MN15-L gives GaTi4SiC2 (space group P-6m2) a density of states within about 0.4 eV of the Fermi level of 0.338 states/eV per atom.
PBEsol gives a neutral C-on-N antisite (site 2 of 3) in HfNb5C3N3 (space group P3m1) (48-atom cell) a density of states within about 0.4 eV of the Fermi level of 0.338 states/eV per atom.
PBEsol predicts that a gallium dopant on a germanium site (GaGe) (9-fold site) in ordered Ta5Ge2.5Si0.5 (space group I422) (dopant: Ga, 5%) has a density of states within about 0.4 eV of the Fermi level of 0.377 states/eV per atom.
r²SCAN gives a neutral lanthanum monovacancy (VLa) in Al2Ga2YLa (space group P-3m1) (24-atom simulation cell) a density of states within about 0.4 eV of the Fermi level of 0.533 states/eV per atom.
HSE12 gives a gold dopant on a cobalt site (AuCo) in L12 Co3Ta (space group Pm-3m) (1/24 substitution) a density of states within about 0.4 eV of the Fermi level of 0.357 states/eV per atom.
r²SCAN predicts that Cs2TcFCl5 (space group I4mm) (remark: doubtful: the average over energy may be far from the value at the Fermi level itself, and can even change the other way) has a density of states within about 0.4 eV of the Fermi level of 0.900 states/eV per atom.
SG4 predicts that FeY8Sb3Te3Se (space group R-3m) has a density of states within about 0.4 eV of the Fermi level of 0.571 states/eV per atom.
r²SCAN predicts that a neutral C vacancy in Ti5Al2CN2 (space group R-3m) (40-atom cell) has a density of states within about 0.4 eV of the Fermi level of 0.488 states/eV per atom.
r²SCAN predicts that Cu substituting for Ni in NiAl3 (space group Pmmm) (1 in 8) has a density of states within about 0.4 eV of the Fermi level of 0.377 states/eV per atom.
optPBE-vdW predicts that Ga substituting for Zn in Ba3Au2Zn2P4 (space group P-3m1) (1 in 8) has a density of states within about 0.4 eV of the Fermi level of 0.229 states/eV per atom.
r²SCAN predicts that a cobalt dopant on a nickel site (CoNi) in NiRu5 (space group R32) (1/4 substitution) has a density of states within about 0.4 eV of the Fermi level of 0.953 states/eV per atom.
v2-sregTM predicts that a neutral native gold interstitial (Au_i) in Ga6Au3Sr2 (space group P31m) (33-atom simulation cell) has a density of states within about 0.4 eV of the Fermi level of 0.406 states/eV per atom.
HSE12s gives an iridium dopant on a platinum site (IrPt) (next to 3 Pt and 3 Te) in mitrofanovite Pt3Te4 (1/12 substitution) a density of states within about 0.4 eV of the Fermi level of 0.291 states/eV per atom.
HSE06 gives TaMo7Ga4C4 (space group Aem2) (far pair) a density of states within about 0.4 eV of the Fermi level of 0.442 states/eV per atom.
PBEsol gives Sc2Rh4Cu2B (space group I4/mmm) a density of states within about 0.4 eV of the Fermi level of 0.377 states/eV per atom.
LDA predicts that Hf2GeAs3 (space group P-4m2) has a density of states within about 0.4 eV of the Fermi level of 0.312 states/eV per atom.
r²SCAN predicts that Ni12AgSn3 (space group P4/mmm) has a density of states within about 0.4 eV of the Fermi level of 0.839 states/eV per atom, a spin polarisation near the Fermi level of -38.46 % and a largest spin moment on one atom of 0.651 μB.
WC gives Au8PdAgSr2 (space group P-6m2) (remark: doubtful) a density of states within about 0.4 eV of the Fermi level of 0.302 states/eV per atom.
r²SCAN gives a scandium dopant on a hafnium site (ScHf) in HfY2CaAs4 (space group P2/m) (1/4 substitution) a density of states within about 0.4 eV of the Fermi level of 0.175 states/eV per atom.
r²SCAN predicts that IrY3O7 (space group C222_1) (remark: not the ground state) has a density of states within about 0.4 eV of the Fermi level of 0.183 states/eV per atom, a spin polarisation near the Fermi level of -69.78 % and a largest spin moment on one atom of 1.231 μB.
vdW-DF2 gives double perovskite ReFeCa2O6 a density of states within about 0.4 eV of the Fermi level of 0.459 states/eV per atom, a spin polarisation near the Fermi level of 25.04 % and a largest spin moment on one atom of 0.500 μB. As measured, it has an ordered moment of 4 μB (monoclinic double perovskite, low-temperature phase 1, for Fe, 2 K, neutron powder diffraction).
HISS gives In7Rh4Y3 (space group P-1) a density of states within about 0.4 eV of the Fermi level of 0.413 states/eV per atom.
HSEsol gives a neutral zinc monovacancy (VZn) (12-fold site) in Zn9Cu3Mg (space group P-1) (26-atom simulation cell) a density of states within about 0.4 eV of the Fermi level of 0.191 states/eV per atom.
HSE06 gives a neutral native arsenic interstitial (As_i) in Sc5As3 (space group P6_3/mcm) (32-atom simulation cell) a density of states within about 0.4 eV of the Fermi level of 0.559 states/eV per atom.